MnAt2 (space group C2/m), neutral Mn-on-At antisite, 36-atom cell
functional: rVV10
net spin moment of the cell: 4 μB
largest spin moment on one atom: 4.497 μB

Fe₄Ge₆Hf(001) (space group No. 121), thickness t = 8.6 Å
functional: PBEsol
work function: 5.02 eV

Be₂Re(101̄0) (space group No. 194), thickness t = 7.5 Å
functional: HSE06
density of states within about 0.2 eV of the Fermi level: 0.371 states/eV per atom

HgS₃Zn₂ (space group No. 160), point defect Cu_Zn (site 1 of 2), site fraction 1/8
functional: MACE-MPA-0+D3(BJ) (machine-learned potential)
substitution energy: 1.40 eV

Ni₃Sb (space group No. 221)
functional: MACE-MPA-0 (machine-learned potential)
volume: 12.9 Å³ per atom
expt.: Ni3Sb (Pmmn): volume = 13.02 Å³/atom (diffraction)

SeSiY₂(110) (space group No. 141), thickness t = 8.1 Å
functional: MACE-MPA-0 (machine-learned potential)
surface energy: 1.21 J/m²

Cd3SeTe2 (space group P-4m2), Sb substituting for Te (site 2 of 3), 1 in 8
functional: WC
remark: doubtful: it includes the strain energy of another functional's geometry
substitution energy: 1.51 eV

As₂FeO (space group No. 26), point defect V_O⁰, 32-atom simulation cell, with respect to the elemental phases
functional: HSE06
remark: doubtful: it includes the strain energy of another functional's geometry
defect formation energy: 4.97 eV

Mg3Y3PdGa2 (space group P31m), neutral Mg-on-Ga antisite, 27-atom cell
functional: HSE06
density of states within about 0.4 eV of the Fermi level: 0.575 states/eV per atom

Bi₂La₃Se(101̄0) (space group No. 164), thickness t = 3.9 Å
functional: PBEsol
surface energy: 1.17 J/m²

Ba₄Sb₃ (space group No. 220), point defect V_Ba⁰, 28 atoms per supercell
functional: r2SCAN
mean outward shift of the defect site's first shell of neighbours: -0.018 Å
largest shift of a host atom: 0.516 Å

Cu₃KSe₂ (space group No. 12), point defect Zn_Cu (9-fold site), site fraction 1/18
functional: mBEEF
remark: doubtful: it includes the strain energy of another functional's geometry
substitution energy: 0.64 eV

B₃W₂ (space group No. 44)
functional: PBEsol
bulk modulus: 343 GPa

La2Y2PtCu3 (space group Pmm2)
functional: vdW-DF2
density of states within about 0.4 eV of the Fermi level: 0.951 states/eV per atom
energy of mixing from Y4PtCu3 and La4PtCu3 in the Pmm2 structure: 20.62 meV/atom

H₄KMgRb (space group No. 107), point defect V_Mg⁰, 63 atoms per supercell
functional: PBEsol+D3
net spin moment of the cell: 1.993 μB
largest spin moment on one atom: 0.197 μB

Pd₅Pt(010) (space group No. 12), thickness t = 16.5 Å
functional: TM
remark: doubtful: it includes the strain energy of another functional's geometry
surface energy: 2.19 J/m²

yttrium monoxide (space group No. 166), point defect V_Y⁰ (6-fold site), supercell of 28 atoms, under yttrium-rich conditions
functional: LDA
remark: doubtful: it includes the strain energy of another functional's geometry
defect formation energy: 5.50 eV

Ir₅Mo₄V(101) (space group No. 123), thickness t = 10.8 Å
functional: r2SCAN+SOC
density of states within about 0.2 eV of the Fermi level: 0.875 states/eV per atom

NbAg3 (space group Fm-3m)
functional: RPA@r2SCAN
energy of formation: 0.36 eV per atom

CoFeSnTi (space group No. 216)
functional: r2SCAN
remark: doubtful
net moment: 0.46 μB per atom

AgAuSc, thin (100)-oriented layer, ~9 Å thick, outermost Ag replaced by Zn
functional: HSE06
density of states within about 0.2 eV of the Fermi level: 0.315 states/eV per atom

LaN₂OTa (space group No. 26)
functional: DD-r2SCANH
calculated widest gap near the Fermi level: 2.287 eV
calculated gap between filled and empty levels: 2.287 eV
expt.: LaN2OTa (perovskite): optical gap = 2.0 eV (powder, from absorption onset wavelength, diffuse reflectance)

cubic Laves phase Cr₂Nb, point defect Au_Nb, site fraction 1/8
functional: optB88-vdW
substitution energy: 0.50 eV

CoK₂N₆NaO₁₂ (space group No. 202), point defect Na_K⁰, 44 atoms per supercell
functional: GW (G0W0 from r2SCAN)
calculated widest gap near the Fermi level: 4.848 eV
calculated gap between filled and empty levels: 4.848 eV